Simulation summary

MnFe2SiGe (space group Pmm2) / HSE06 (remark: doubtful: it includes the strain energy of another functional's geometry) / formation energy 0.01 eV/atom
Zr2Ni7 (space group C2/m) / PBEsol / formation energy -0.46 eV/atom; vs measured: formation enthalpy -413.4 kJ/mol (powder, calorimetry)
MoCo4Cu (space group I422) / PET-OMat-S (machine-learned potential) / formation energy 0.51 eV/atom
NaLi2AcBi2 (space group P-3m1) / PET-OMat-S (machine-learned potential) / formation energy -0.68 eV/atom